Calculated properties

Calculations on chalcopyrite zinc tin arsenide (on the r2SCAN+rVV10 structure) with G₀W₀@r²SCAN yield a calculated band gap of 0.7 eV. Experimentally, ZnSnAs2 (I-42d) has a band gap of 0.7 eV. With HSEsol, we obtain for rock salt sodium hydride a calculated band gap of 4.7 eV. With PBE0, we obtain for LBO (LiB3O5) (space group Pna21) (on the r2SCAN structure) a calculated band gap of 9.1 eV. In experiments on LiB3O5 (Pna21), the optical gap is 8.0 eV (single crystal, absorption edge at 155 nm). Calculations on Cs₃Bi₂I₆Cl₃ (space group P-3m1, No. 164) (on the r2SCAN+rVV10 structure) with r²SCANh yield a calculated band gap of 2.8 eV. Measurements on Cs3Bi2I6Cl3 (P-3m1) find a band gap of 2.07 eV. Calculations on LiZnP (space group F-43m) (on the r2SCAN structure) with G₀W₀@PBE yield a calculated band gap of 1.9 eV. Experimentally, it has a band gap of 2.04 eV (half-Heusler). With PBE0, we obtain for monoclinic KClO3 (space group P21/m) a calculated band gap of 8.1 eV. In experiments on it, the band gap is 8.0 eV (reflection and photoemission yield spectra). With PBE0, we obtain for Ag₂In₂GeSe₆ (space group Cc, No. 9) a calculated band gap of 2.1 eV. Experiment gives it an optical gap of 1.55 eV (single crystal, 300 K). Calculations on α-bismuth(III) oxide with r²SCAN+rVV10, corrected for spin-orbit coupling yield a calculated band gap of 2.4 eV. In experiments on it, the band gap is 2.9 eV. With PBE0, we obtain for wurtzite cadmium sulphide (space group P6₃mc, No. 186) (on the r2SCAN+rVV10 structure) a calculated band gap of 2.9 eV. In experiments on it, the band gap is 2.4 eV (bulk). Calculations on Ruddlesden-Popper strontium orthotitanate with HSE06+D3 yield a calculated band gap of 3.6 eV. Experiment gives it an optical gap of 3.46 eV (from a Tauc plot for an indirect gap, at an unstated temperature, by diffuse reflectance, on a powder). With evGW0, we obtain for Pb₇Bi₄Se₁₃ (space group C2/m, No. 12) (on the r2SCAN+rVV10 structure) a calculated band gap of 1.0 eV. In the lab, it shows a band gap of 0.29 eV (monoclinic). With r²SCANh, we obtain for NdGaO3 (space group Pnma) (remark: 4f levels left out) a calculated band gap of 5.6 eV. Experiment gives NdGaO3 (Pnma) a band gap of 3.8 eV (single crystal).